Calculated properties

* orthorhombic Ag₂TeSe (P2₁2₁2₁): GGA-PBE density 6.84 g/cm³, cohesive energy 2.57 eV/atom
* monoclinic Gd₂CoGe₂ (C2/m): r²SCAN shear modulus 60 GPa, Young's modulus 145 GPa
* NaCuFe2S4 (Cm): r²SCAN largest altermagnetic splitting 0.36 eV, mean altermagnetic splitting 0.088 eV, lead of the best altermagnetic order over the best other 0.2 meV per magnetic atom
* cubic NaPbFe₂O₆ (Fm3̄m): r²SCAN largest atomic moment 2.96 μB, magnetisation 0.77 T, size of the spin polarisation at Fermi level 35 %, lead of parallel spins over the best other order 72.1 meV per magnetic atom
* orthorhombic V₃MoO₈ (Cmmm): r²SCAN shear modulus 116 GPa, Young's modulus 298 GPa
* cubic CaMnO₂ (Fd3̄m): HSE computed least direct gap 4.26 eV
* monoclinic SnRu₂Se₂Cl₄ (C2/m): r²SCAN density 5.01 g/cm³, cohesive energy 3.48 eV/atom, states at Fermi level 0.229 per eV per atom
* orthorhombic Al₂B₂P₂O₁₁ (Imm2): GGA-PBE formation energy -2.5 eV per atom
* ZrCu4In (F-43m): r²SCAN bulk modulus 140 GPa
* tetragonal Ti₄VW₄ (I4/mmm): r²SCAN formation energy 0.0 eV per atom
* ScBe2 (Fd-3m): r²SCAN shear modulus 77 GPa, Young's modulus 182 GPa
* ZnBe2Mn2S5 (P3m1): r2SCAN+rVV10 formation energy -1.1 eV per atom
* orthorhombic SiC (silicon carbide) (Cmc2₁): GGA-PBE net magnetic moment 0.0 μB per atom
* crednerite CuMnO₂: GGA-PBE computed band gap 0.7 eV
* CsVBr3 (P63/mmc): HSE computed least direct gap 4.19 eV, density 4.22 g/cm³
* orthorhombic AgTaS₃ (Cmcm): HSE volume 19 Å³ per atom [measured: volume 18.39 Å³/atom (diffraction)]